DFT results

Crystal  Symmetry  Case  Method  Remark  Mean atomic volume [A^3/atom]  measured
MnRe3Ga4Si4  I4mm  -  DFT-r2SCAN  -  13.3  -
RbIn2ClBr2  I4/mmm  -  DFT-PBEsol  -  34.5  -
Co2Si  Fm-3m  -  DFT-HSE06  -  11.8  Co2Si (Pnma): volume = 10.89 Å³/atom (diffraction)
In2Ga5P3As4  R3m  -  DFT (LDA)  -  22.5  -
pyrite-type GeO2  -  -  DFT-HSE06  -  8.5  GeO2 (P42/mnm): volume = 9.21 Å³/atom (diffraction)
Ta3MoW4  Cmmm  -  r2SCAN+D3(BJ)-ATM  -  16.4  -
Ag2CdGeSe3S  Cm  -  DFT-r2SCAN  -  25.5  -
CdAu2Al  Cm  -  DFT-r2SCAN  -  17.9  -
Ge2NiCl6  P-3  -  rVV10  -  24.2  -
L21 MnCo2Sn  -  under biaxial strain of -1.5% in the (001) plane  DFT-HSE06  doubtful  14.7  unstrained MnCo2Sn (Fm-3m): volume = 13.57 Å³/atom (diffraction)
MgIn2Se4  P-42m  -  DFT-r2SCAN  -  28.7  -
La2CuZn  R3m  -  HSE06+D3(BJ)  doubtful: it relaxed to a cell whose proportions differ from the given one's by over 8%  22.7  -
2H-SiC  -  under biaxial strain of +1.5% in the (11-20) plane  GFN1-xTB (tight binding)  -  11.6  unstrained SiC (P63mc): volume = 10.34 Å³/atom (diffraction)
Ru3PtAl4  Pmmm  -  DFT-HSE06  -  13.3  -
Hf3S4Se2  Cm  -  rVV10  -  23.8  -
CuAl  P4mm  -  DFT-PBEsol  -  13.2  CuAl (C2/m): volume = 14.03 Å³/atom (diffraction)
Zn4LaCd  P4/mmm  -  DFT-PBEsol  -  18.6  -
Li3ReO4  I-42m  at 5 GPa  DFT-r2SCAN  -  10.0  -
K3Ta2BiO9  P-3m1  under biaxial strain of +2.25% in the (0001) plane  DFT-HSE06  -  13.5  -
PtSeS  P2/m  -  r2SCAN+D3(BJ)  -  20.6  -
NbRh2Pt  P4/mmm  -  DFT-PBEsol  -  14.6  -
Hf2TiSiO8  I-4m2  at 6 GPa  TM  -  11.2  -
TiRuNiAl  F-43m  -  MS2  -  13.1  -
Si6CSn3Ge2  C2  -  DFT-r2SCAN  -  21.7  -
PbHfO3  R3m  at 5 GPa  PET-MAD-S 1.6 (machine-learned potential)  -  13.9  PbHfO3 (Pbam) at ambient pressure: volume = 14.12 Å³/atom (diffraction)
LiScI4  P2/m  -  r2SCAN+D3(BJ)  -  34.4  -
SrTlO6I  P312  -  DFT-PBEsol  -  15.3  -
chalcopyrite AgGaS2  -  under biaxial strain of -3% in the (110) plane  PET-OMat-S (machine-learned potential)  -  21.4  unstrained AgGaS2 (I-42d): volume = 21.30 Å³/atom (diffraction)
Sr2Ca2Ru4SiGe3  I4mm  under biaxial strain of +0.8% in the (001) plane  r2SCAN+SOC  -  21.9  -
NiAu4Cu2  I4/mmm  -  DFT-PBEsol  -  15.4  -
Be2Zn3SSe4  R3m  at 2 GPa  DFT-PBEsol  -  19.0  -
Zr6Nb  R-3  -  MACE-MPA-0 (machine-learned potential)  -  22.6  -